First-principles data

1. monoclinic In₃Ga₂P₅ (C2), substitutional Se impurity at the P site (SeP) (site 1 of 3), 1/15 substitution: DFT-PBEsol substitutional energy 0.51 eV
2. orthorhombic Rh₆CuAl₅ (Cmmm), (0 1 0) face, film thickness 18.8 Å: DFT (r2SCAN) γ_surf 2.28 J/m2
3. trigonal CoAg (P-3m1): DFT-PBEsol mean density of states in a window of roughly ±0.4 eV centred on EF 0.698 states/eV per atom, degree of spin polarisation around EF -55.52 %, largest atomic spin magnetic moment 1.788 Bohr magnetons
4. trigonal TiVInC (P-3m1): hybrid DFT (HSE06) mean density of states in a window of roughly ±0.4 eV centred on EF 0.398 states/eV per atom
5. Hf2GaN (P63/mmc), (10-10) surface, 5.5 Å film: DFT (r2SCAN) average nearest-neighbor distance 2.325 Å, extent of the slab's atomic coordinates along the surface normal 5.503 Å, shortest nearest-neighbor distance 2.159 Å
6. rhombohedral TiVWFe₉ (R3m): PET-OMat-S (machine-learned potential) Hill-averaged shear modulus GH 42.27 GPa, modulus of elasticity (Hill average) 114.8 GPa, elastic tensor component C11 218.1 GPa, elastic tensor component C12 157.6 GPa, elastic tensor component C13 52.42 GPa, elastic tensor component C33 260.0 GPa
7. D03 Fe₃Ge: DFT-PBEsol mean density of states in a window of roughly ±0.4 eV centred on EF 0.882 states/eV per atom, degree of spin polarisation around EF 1.11 %, largest atomic spin magnetic moment 2.567 Bohr magnetons [experimental value: Fe3Ge (Pm-3m): ordered moment 2.2 μB (for Fe, by magnetisation measurements)]
8. tetragonal Ca₂Ni₄InSb₃ (P-4m2): PBEsol+DMFT largest persistent d-electron local moment in the paramagnet 0.090 Bohr magnetons, maximum equal-time d-shell moment 0.946 Bohr magnetons
9. orthorhombic CuSiO₃ (Pmma), substitutional Sn impurity at the Si site (SnSi), 25% Sn-doped: evGW0@r²SCAN (remark: not the ground state; doubtful: the step to a band edge, which was taken from another method's bands, may not hold here) calculated maximum gap around the Fermi energy 4.108 eV, calculated electronic gap between occupied and empty levels 4.108 eV [experimental value: undoped CuSiO3 (dehydrated dioptase, R-3): band gap 3.52 eV (powder, 300 K, UV-VIS reflectance)]
10. orthorhombic Rb₂RhCo₂S₄ (Fmmm): DFT (r2SCAN) largest atomic spin magnetic moment 1.187 Bohr magnetons
11. orthorhombic In₂S₃ (Pbam), 2D slab, 2L: rVV10 calculated Eg^dir 1.348 eV [experimental value: bulk In2S3 (β, I41/amd): smallest direct gap 2.03 eV (300 K, optical)]
12. orthorhombic YTeBr (Pmmn): rVV10 K0 25 GPa
13. trigonal CaTlSbCl₆ (P312): DFT (r2SCAN) unit-cell edge length a 7.054 Å, lattice parameter c 6.785 Å
14. tetragonal V₃Ga₂ (P4/mbm): DFT-PBEsol formation energy per atom -0.15 eV atom⁻¹
15. trigonal SnNb₂MoS₈ (P3m1), neutral vacancy on the S sublattice (VS) (site 1 of 8), 36-atom cell, chemical potentials of the pure elements: hybrid DFT (HSE06) (remark: doubtful: it includes the strain energy of another functional's geometry) formation energy E_f 2.18 eV
16. tetragonal Sc₂HfIr₉ (P4/mmm), neutral N at an interstitial site (Nᵢ), 24 atoms/cell: TM mean density of states in a window of roughly ±0.4 eV centred on EF 0.696 states/eV per atom
17. Sc3Sb2S (P-3m1), neutral Sb vacancy, 24-atom cell: DFT (LDA) mean density of states in a window of roughly ±0.4 eV centred on EF 0.503 states/eV per atom
18. tetragonal FrNa₂SbS₄ (I-42m), (1 0 0) face, film thickness 7.3 Å: DFT (r2SCAN) calculated E_gap 2.73 eV
19. monoclinic HfSnS₄ (C2/c), 2D slab, 1 layer thick: PET-OMAD-S+D3(BJ) (machine-learned potential) formation energy per atom -0.98 eV atom⁻¹
20. Cs₂TlVF₆, (110)-oriented film, thickness ≈ 13 Å, Cl substituted for the outermost F: hybrid DFT (HSE06) calculated E_gap 2.79 eV
21. Ca2ScCu9 (C2/m), (100) surface, 4.1 Å film: vdW-DF2 electron work function 3.65 eV
22. orthorhombic Ca₂PtO₄ (Pbam), substitutional N impurity at the O site (NO) (next to 2 Pt), 1/16 substitution: SevenNet-0 (machine-learned potential) substitutional energy 3.63 eV
23. hexagonal RhNiP (P-62m), (10-10) face, film thickness 10.2 Å: optB88-vdW (remark: doubtful: it includes the strain energy of another functional's geometry) γ_surf 1.64 J/m2
24. orthorhombic Li₅ReN₄ (Pmmn), (0 1 0) face, film thickness 6.7 Å: MS-PBEl calculated E_gap 2.64 eV